Computed values

formula, space group, system, functional, remark, result, measured
(100) Al2CuCoRu2 surface, No. 65, 8.2 Å film, WC, -, mean density of states in a window of roughly ±0.2 eV centred on E_F 1.108 states/eV per atom; spin polarization ratio near the Fermi energy -33.61 %; highest spin moment of any atom 1.430 μB, -
AuLiO, No. 67, "V_Li^{×}, 24-atom cell", r²SCAN+rVV10, doubtful, net magnetic moment of the simulation cell (spin only) 0.025 μB; highest spin moment of any atom 0.004 μB, -
(100) HfO2 surface, No. 29, 7.8 Å film, GGA-PBE, doubtful: it includes the strain energy of another functional's geometry, specific surface energy 1.27 J m⁻², -
rock-salt ErP, -, -, GGA-PBEsol, not the ground state, net spin moment 1.40 μB/atom, -
(110) B2 AlCo surface, -, 10.0 Å film, GGA-PBEsol, -, work function φ 4.96 eV, -
(110) SnGeO4 surface, No. 109, 4.7 Å film, PBE+D3, -, E_vac − E_VBM 8.05 eV, -
(010) Zn2CdO3 surface, No. 44, 20.4 Å film, GGA-PBE, -, specific surface energy 0.82 J m⁻², -
SnCdSb2, No. 160, "Bi_Sn, 1 in 7", LDA, doubtful: it includes the strain energy of another functional's geometry, substitutional energy 0.54 eV, -
Ga5As2Sb3, -, "(100) film, about 8 Å thick ({110} on the underlying cubic axes)", LDA, -, CBM depth below vacuum 4.20 eV, -
NbAlO4, No. 36, -, r²SCAN, -, atomic volume 11.9 A^3/atom, -
(101) WLi4O4 surface, No. 87, 8.7 Å film, GGA-PBEsol, -, specific surface energy 0.42 J m⁻², -
(001) alpha-cristobalite SiO2 surface, No. 92, 8.9 Å film, HSE06@PBE, -, E_vac − E_VBM 9.51 eV, SiO2 (amorphous): ionisation energy 9.4 eV
Ag3Ca3P2As, No. 157, "V_Ag^{×}, 27-atom cell, from the pure elements", PET-OMAD-S+D3(BJ) (machine-learned potential), -, ΔE_f 0.72 eV, -
diamond-cubic Ge, Fd-3m, "N substituting for Ge, 1 in 32", GGA-PBEsol, -, a-axis lattice constant 5.625 angstrom; mean distance between the dopant and its 4 nearest neighbours 2.104 angstrom; change in average atomic volume -3.286 %, -
BiCdO2Cl, -, "V_Cd^{×} in a sheet, 20-atom cell", GGA-PBEsol, -, computed widest band gap in the vicinity of the Fermi level 2.292 eV; computed occupied-unoccupied gap 0.832 eV, -
(010) NbTa3 surface, No. 65, 9.4 Å film, GGA-PBEsol, doubtful: it includes the strain energy of another functional's geometry, specific surface energy 2.48 J m⁻², -
La2CuAl7, P4mm, -, r²SCAN, -, a-axis lattice constant 4.313 angstrom; c-axis length 10.94 angstrom, -
W2GeSi3, P4mm, -, MACE-MPA-0 (machine-learned potential), -, G_Hill 177.7 GPa; E_Hill 437.7 GPa; elastic stiffness coefficient c11 478.9 GPa; elastic stiffness coefficient c12 186.9 GPa; elastic stiffness coefficient c13 145.0 GPa; elastic stiffness coefficient c33 534.9 GPa, -
γ-PbCsBr3, -, -, AM05, -, atomic volume 39.2 A^3/atom, "volume 39.66 Å³/atom (293 K, diffraction)"
BiSbS3, No. 8, "V_S^{×} (next to 2 Sb), 30-atom cell", PBE+D3(BJ), -, "avg. 1NN radial relaxation around the defect (+ outward, − inward) -0.118 angstrom; maximum change in position of a host atom 0.145 angstrom", -
orthorhombic GeS, -, "2D slab, 2 layers", rev-vdW-DF2, -, ⟨d_NN⟩ 2.433 angstrom; vertical distance between the top and bottom atoms 7.860 angstrom; mean interlayer d-spacing 5.240 angstrom, -
(100) GaIn3Te4 surface, No. 121, 8.3 Å film, LDA, -, computed band gap E_g 0.41 eV, -
NaNbO3, R3c, "(11-20) surface, 10.8 Å film", GGA-PBEsol, doubtful: it includes the strain energy of another functional's geometry, specific surface energy 1.01 J m⁻², -
(100) NiPdSi2 surface, No. 31, 6.8 Å film, revPBE, -, work function φ 4.39 eV, -
Be2CdZnTe3Se, Cm, "(010) surface, 4.1 Å film", GGA-PBEsol, -, CBM depth below vacuum 2.99 eV, -
Ti4ZrHfN6, No. 2, "V_Ti^{×} (site 1 of 2), 24-atom cell", GGA-PBEsol, doubtful: it relaxed to a cell whose proportions differ from the given one's by over 8%, mean density of states in a window of roughly ±0.4 eV centred on E_F 0.334 states/eV per atom, -
Al3ScY2La2O12, No. 81, -, GGA-PBEsol, -, hole conductivity effective mass (directional harmonic mean) 1.078 m0, -
D022-Ga3Ti, -, "V_Ga^{×} (site 2 of 2), 36-atom cell", GGA-PBEsol, -, mean density of states in a window of roughly ±0.4 eV centred on E_F 0.473 states/eV per atom, -
NbSe2, No. 194, "2D slab, 5 layers", r²SCAN+rVV10, -, mean density of states in a window of roughly ±0.2 eV centred on E_F 0.831 states/eV per atom, -
(11-20) rhombohedral NbLiO3 surface, No. 161, 10.3 Å film, GGA-PBEsol, -, CBM depth below vacuum 3.88 eV, NbLiO3 (R3c): electron affinity 1.5 eV
(11-20) AuPd surface, No. 166, 9.8 Å film, GGA-PBE, -, work function φ 5.03 eV, -
In2AlAsSb2, F222, -, r²SCAN, -, mean density of states in a window of roughly ±0.4 eV centred on E_F 0.361 states/eV per atom, -